{"compound": "uranyl molybdate (UMoO₆)", "space_group": "P4/nmm", "method": "r²SCAN", "heat of formation [eV/atom]": -2.63, "experiment": "UMoO6 (P21/c): formation enthalpy = -1972 kJ/mol (give or take 0.017, at 298 K, by scanning calorimetry of its decomposition)"}
{"compound": "NaLi₄F₅", "space_group": "Cmc2₁", "method": "r²SCAN", "heat of formation [eV/atom]": -3.09}
{"compound": "NiAs-type vanadium monotelluride", "method": "r²SCANh", "heat of formation [eV/atom]": -0.94}
{"compound": "MnRh2O4", "space_group": "Fd-3m", "method": "r²SCAN", "heat of formation [eV/atom]": -1.25}
{"compound": "BaZnH(BO3)", "space_group": "P-6", "method": "HSE", "heat of formation [eV/atom]": -2.03}
{"compound": "Ag₄NiCo₂MnO₈", "space_group": "P312", "method": "r²SCAN+U", "heat of formation [eV/atom]": -1.05}
{"compound": "SrMgAl₄C₄", "space_group": "P2/m", "method": "r²SCAN", "heat of formation [eV/atom]": -0.16}
{"compound": "Cs₆K₄Pd₃Pt₂C₁₀", "space_group": "P1", "method": "r²SCAN", "heat of formation [eV/atom]": -0.09}
{"compound": "AcBr₂F", "space_group": "R3m", "method": "vdW-DF-cx", "heat of formation [eV/atom]": -2.85}
{"compound": "CaGdTiTaO₇", "space_group": "Imma", "method": "r²SCAN", "heat of formation [eV/atom]": -3.46}
{"compound": "Sr₂LaO₃", "space_group": "P3̄m1", "method": "r²SCAN", "heat of formation [eV/atom]": -2.96}
{"compound": "Ca₃YCuSi₇", "space_group": "P6̄m2", "method": "r²SCAN", "heat of formation [eV/atom]": -0.51}
{"compound": "Na₂Zn₉Al₈", "space_group": "R3̄m", "method": "r²SCAN", "heat of formation [eV/atom]": 0.00}
{"compound": "AlHTe", "space_group": "Pbca", "method": "HSE06+D3", "heat of formation [eV/atom]": -0.24}
{"compound": "Ti₃C₂Se", "space_group": "P6₃/mmc", "method": "r²SCAN", "heat of formation [eV/atom]": -1.13}
{"compound": "CaSnSe₂", "space_group": "R3̄m", "method": "r²SCAN+rVV10", "heat of formation [eV/atom]": -1.33}
{"compound": "Ti₃GeN₂", "space_group": "P6₃/mmc", "method": "r²SCAN", "heat of formation [eV/atom]": -1.50}
{"compound": "MgCd₇Te₁₆", "space_group": "P1̄", "method": "r²SCAN+rVV10", "heat of formation [eV/atom]": -0.36}
{"compound": "Mo₁₀Re₃Al", "space_group": "P4/mmm", "method": "r²SCAN", "heat of formation [eV/atom]": -0.04}
{"compound": "Li₅Nb₅WO₁₈", "space_group": "P3", "method": "r²SCANh", "heat of formation [eV/atom]": -2.73}
{"compound": "palladium ditelluride (PdTe₂)", "space_group": "Pa3̄", "method": "r²SCAN", "heat of formation [eV/atom]": -0.30, "experiment": "PdTe2 (P-3m1): formation enthalpy = -75.75 kJ/mol (298.15 K, solution calorimetry)"}
{"compound": "BeNiAs₂O₇", "space_group": "P1", "method": "r²SCAN+U", "heat of formation [eV/atom]": -1.58}
{"compound": "Be₃SeS₂", "space_group": "Imm2", "method": "HSE", "heat of formation [eV/atom]": -1.10}
{"compound": "Pr3Os4Ge13", "space_group": "Pm-3n", "method": "r²SCAN", "heat of formation [eV/atom]": -0.31}
{"compound": "NaIrO₂", "space_group": "R3̄m", "method": "r²SCAN", "heat of formation [eV/atom]": -1.15}
{"compound": "Ni4GeTe2", "space_group": "R-3m", "method": "GGA-PBEsol", "heat of formation [eV/atom]": -0.27}
{"compound": "Ta₂O₃Cl₃", "space_group": "Cmmm", "method": "HSE", "heat of formation [eV/atom]": -2.22}
{"compound": "Mn₁₀FeGe₉N₂₀", "space_group": "I4̄", "method": "r²SCAN", "heat of formation [eV/atom]": -0.38}
{"compound": "CsAlTe₂", "space_group": "C2/c", "method": "r²SCAN", "heat of formation [eV/atom]": -1.02}
{"compound": "SiPF7", "space_group": "P1", "method": "r²SCAN+rVV10", "heat of formation [eV/atom]": -3.00}
{"compound": "Y7Ac8ScO24", "space_group": "P-1", "method": "r²SCAN", "heat of formation [eV/atom]": -3.75}
{"compound": "LuCu₂O₄", "space_group": "I4₁/a", "method": "r²SCAN+U", "heat of formation [eV/atom]": -1.91}